cubic ordered Sn0.25Si0.75C (space group P-43m) was studied in PBE0@PBE, where its computed VBM–CBM gap equals 3.16 eV.
tetragonal ordered Mg0.4Cd0.2Hg0.4Te (space group I-4m2) was studied in B3LYP, where its computed VBM–CBM gap equals 1.64 eV.
Within HSE06 hybrid DFT, cubic NaLaSn2O6 (space group Fm-3m) is found to have a computed VBM–CBM gap of 3.49 eV.
tetragonal KNaNiF4 (space group I4mm) was studied in PBE0, where its computed VBM–CBM gap equals 7.13 eV.
Within PBE+D2, h-BN (space group P63/mmc) is found to have a computed VBM–CBM gap of 3.26 eV. As measured, BN (P63/mmc) has a band gap of 5.9 eV (hexagonal).
Within GGA-PBE, In3Ge (space group Fm-3m) is found to have a computed VBM–CBM gap of 0.00 eV.
Within HSE06@PBE, rhombohedral Ca4PdO6 (space group R-3c) is found to have a computed VBM–CBM gap of 3.49 eV.
Within rev-vdW-DF2, SnSiTe (space group P4/nmm) (+1.6% biaxial strain in the (001) plane) is found to have a computed VBM–CBM gap of 0.00 eV.
Within WC, monoclinic Ga5AlN6 (space group Cm) is found to have a computed VBM–CBM gap of 2.25 eV.
Within GGA-PBEsol, BaMnS3 (space group P63/mmc) is found to have a computed VBM–CBM gap of 0.00 eV.
Within HSE06@PBE, orthorhombic Ga2AlN3 (space group Immm) is found to have a computed VBM–CBM gap of 2.51 eV. Measurements on Ga2AlN3 (alloy, P63mc) find a band gap of 4.09 eV (film, photoluminescence peak).
orthorhombic ordered PbHf0.5Ti0.5O3 (space group Pmm2) was studied in B3LYP, where its computed VBM–CBM gap equals 3.97 eV.
trigonal ordered In0.5Ga0.5N (space group P3m1) (+1.5% (11-20) biaxial strain) was studied in GGA-PBEsol, where its computed VBM–CBM gap equals 0.00 eV. As measured, In0.5Ga0.5N (alloy, wurtzite, P63mc) has a band gap of 1.75 eV (film, 295 K, optical absorption).
cubic perovskite CaSnO3 (space group Pm-3m) (at 1.5 GPa) was studied in GW (G0W0 from PBE), where its computed VBM–CBM gap equals 3.59 eV. Measurements on CaSnO3 (Pnma) at ambient pressure find a band gap of 4.6 eV (powder, diffuse reflectance).
Within HSE06@PBE, Al2AsSb (space group P3m1) (-1% biaxial strain in the (0001) plane) is found to have a computed VBM–CBM gap of 1.13 eV.
Within PBE0@PBE, trigonal ordered Ga0.375Al0.625As (space group P3m1) is found to have a computed VBM–CBM gap of 2.32 eV.
InGaScN3 (space group I4mm) was studied in GGA-PBE, where its computed VBM–CBM gap equals 0.28 eV.
IrCoNi2Si4 (space group Pm) (+3% biaxial strain in the (001) plane) was studied in GGA-PBE, where its computed VBM–CBM gap equals 0.00 eV.
Within r2SCAN meta-GGA, orthorhombic CoPdNiSi6 (space group Imm2) (+0.8% uniaxial strain parallel to [010]) is found to have a computed VBM–CBM gap of 0.00 eV.
Within HSE06@PBE, monoclinic ordered In0.5GaAl0.5O3 (space group Cm) is found to have a computed VBM–CBM gap of 3.70 eV.
CsTe2O6 (space group R-3m) was studied in r2SCAN+D3(BJ), where its computed VBM–CBM gap equals 0.59 eV. In experiments on it, the band gap is 1.36 eV (powder, diffuse reflectance).
rhombohedral ordered Hf0.5Ti0.5Se2 (space group R-3m) was studied in DFT-LDA, where its computed VBM–CBM gap equals 0.00 eV.
orthorhombic ordered Ba0.5Ca0.5ZrO3 (space group Amm2) (lattice fixed to that of BaSrZr2O6) was studied in HSE06@PBE, where its computed VBM–CBM gap equals 5.26 eV.
trigonal ordered WS1.5Se0.5 (space group P-3m1) (5% unlike-species pairs, P-3m1 ordering) was studied in r2SCAN+D3(BJ), where its computed VBM–CBM gap equals 0.94 eV.
Within GGA-PBEsol, trigonal Sn3Si3CGe5 (space group P3m1) is found to have a computed VBM–CBM gap of 0.00 eV.
δ-gallium selenide (space group P63mc) was studied in PBE0@PBE, where its computed VBM–CBM gap equals 2.15 eV. Measurements on GaSe (P63mc) find a band gap of 3.0 eV (film, 2 layers, 77 K, scanning tunnelling spectroscopy).
Within SCAN, hexagonal TaPbS2 (space group P63/mmc) (-2.4% (0001) biaxial strain) is found to have a computed VBM–CBM gap of 0.00 eV. Experimentally, unstrained TaPbS2 (P63/mmc) has a band gap of 0 eV (a metal, no gap).
trigonal Ta2HfNbCo6Ge2 (space group P3m1) was studied in r2SCAN meta-GGA, where its computed VBM–CBM gap equals 0.00 eV.
Within GGA-PBEsol, monoclinic YSc2InN4 (space group Cm) (+0.5% uniaxial strain parallel to [100]) is found to have a computed VBM–CBM gap of 0.66 eV.
Within HSE06 hybrid DFT, tetragonal Zr2SnHfO8 (space group I-42m) (lattice fixed to that of Zr2SnGeO8) is found to have a computed VBM–CBM gap of 5.38 eV.
Within HSE06@PBE, monoclinic ordered Sn0.75Si0.25O2 (space group P2) is found to have a computed VBM–CBM gap of 3.45 eV.
6H-silicon carbide (initial structure: P63mc) was studied in GGA-PBEsol, where its computed VBM–CBM gap equals 1.91 eV. Experimentally, it has a band gap of 3.02 eV (6H, 298 K).